HSEsol gives Rb2AlS2I (space group Cccm) a total magnetic moment per atom of 0.00 μB per atom.
DFT-PBE predicts that hexagonal Dy-Pt-In compound DyPtIn (space group P-62m) has a shear modulus of 31.6 GPa and a Young's modulus (Y) of 86 GPa.
DFT-r2SCAN gives NaSbO3 (space group Fddd) a formation enthalpy of -1.73 eV/atom.
DFT-r2SCAN gives orthorhombic iron palladium telluride (FePd2Te2) (space group Ibam) (no spin) a volume per atom of 18.4 Å^3/atom.
r²SCAN+rVV10 predicts that Cs2NaGdCl6 double perovskite has a theoretical smallest direct gap of 4.43 eV.
DFT-HSE06 gives tetragonal barium hafnium nitride (BaHfN2) (space group P4/nmm) a theoretical Eg of 2.27 eV. In experiments on it, the band gap is 2.17 eV (polycrystal, optical absorption edge).
DD-RSH-CAM with spin-orbit coupling gives defect chalcopyrite CdAl2S4 (space group I-4) a theoretical Eg of 4.77 eV. In the lab, CdAl2S4 (I-4) shows a band gap of 4.2 eV (tetragonal, approximate).
DFT-HSE06 predicts that rhombohedral nickel uranium oxide (Ni5U2O12) (space group R-3) has a theoretical Eg of 0.00 eV.
r²SCAN+rVV10 gives tetragonal RbSb2O5F (space group I-4m2) a theoretical Eg of 2.25 eV.
DFT-r2SCAN predicts that hexagonal nickel palladium indium silicide (Ni3Pd3In2Si) (space group P-62m) has a formation enthalpy of -0.39 eV/atom.
r²SCAN+rVV10 gives monoclinic CoVO(PO4) (space group C2/c) a formation enthalpy of -2.26 eV/atom.
DFT-PBE gives tetragonal Ta-Pt compound TaPt (space group P4/mmm) a shear modulus of 119 GPa and a Young's modulus (Y) of 307 GPa.